Calculated properties

At the BEEF-vdW level, Cs2Pt3Se4 (Fmmm, #69) shows a cell volume per atom of 31.7 Å3/atom.
In experiments on BaZnSi (P63/mmc), the volume is 26.90 Å³/atom (diffraction). According to r²SCAN+D4, BaZnSi (P6_3/mmc, #194) has a cell volume per atom of 26.6 Å3/atom.
According to rVV10, GeSn2S2Se4 (P3m1, #156) has a cell volume per atom of 24.8 Å3/atom.
According to mBEEF, V5Ge (Cmmm, #65) (under 5 GPa pressure) has a cell volume per atom of 12.9 Å3/atom.
According to DFT-r2SCAN, CuHg2GaTeS3 (P1, #1) has a cell volume per atom of 24.1 Å3/atom.
Experiment gives unstrained AlSb (F-43m) a volume of 28.86 Å³/atom (diffraction). According to DFT-r2SCAN, AlSb (+1.5% (110) biaxial strain) has a cell volume per atom of 30.1 Å3/atom.
According to r²SCAN+rVV10, ZrTiSi2 (Pmc21) has a cell volume per atom of 16.2 Å3/atom.
According to DFT-PBEsol, MgAg2GeS4 (I-42m, #121) has a cell volume per atom of 21.8 Å3/atom.
At the DFT (LDA) level, GaSb (R-3m) shows a cell volume per atom of 27.9 Å3/atom.
As measured, unstrained Zr3N4 (I-43d) has a volume of 10.94 Å³/atom (diffraction). According to DFT-r2SCAN, Zr3N4 (R-3m, #166) (-0.8% (0001) biaxial strain) has a cell volume per atom of 12.2 Å3/atom.
According to vdW-DF, HfZr3CN3 (Pmm2, #25) has a cell volume per atom of 12.6 Å3/atom.
According to SevenNet-l3i5 (machine-learned potential), Ba5SrO2Se4 (C2/m, #12) has a cell volume per atom of 31.9 Å3/atom.
According to GFN1-xTB (tight binding), Al8P4As3Sb (P3m1, #156) has a cell volume per atom of 21.9 Å3/atom.
Measurements on unstrained Si (Ia-3) find a volume of 18.26 Å³/atom (diffraction). According to vdW-DF2, Si-III (+0.5% (111) biaxial strain) has a cell volume per atom of 20.5 Å3/atom.
At the PET-MAD-S 1.6 (machine-learned potential) level, InGeBi (Cm, #8) (remark: doubtful: it relaxed to a cell whose proportions differ from the given one's by over 8%) shows a cell volume per atom of 26.5 Å3/atom.
According to SevenNet-0 (machine-learned potential), LaPt2Ge2 (I4/mmm) has a cell volume per atom of 20.2 Å3/atom.